Calculated properties

crystal & space group & case & theory & remark & ω$_{max}$(Γ) [cm^-1] & lab value \\
\hline
hexagonal CO$_{2}$ & P6$_{2}$22, #180 & - & PBEsol & without LO-TO splitting & 1243 & CO2 (alpha-CO2 (cubic), Pa-3): highest zone-centre phonon 2344 cm⁻¹ (film, 65 K, infrared transmission spectroscopy) \\
trigonal AgAuPdSn & P3m1, #156 & - & PET-OMat-S (machine-learned potential) & without LO-TO splitting & 173 & - \\
tetragonal HfSe$_{5}$W & I4mm, #107 & - & PET-MAD-S 1.6 (machine-learned potential) & without LO-TO splitting & 313 & - \\
Ba2AgSb & Fm-3m & +1.12% shear strain between [110] and [001] & PET-OMat-S (machine-learned potential) & without LO-TO splitting & 88 & - \\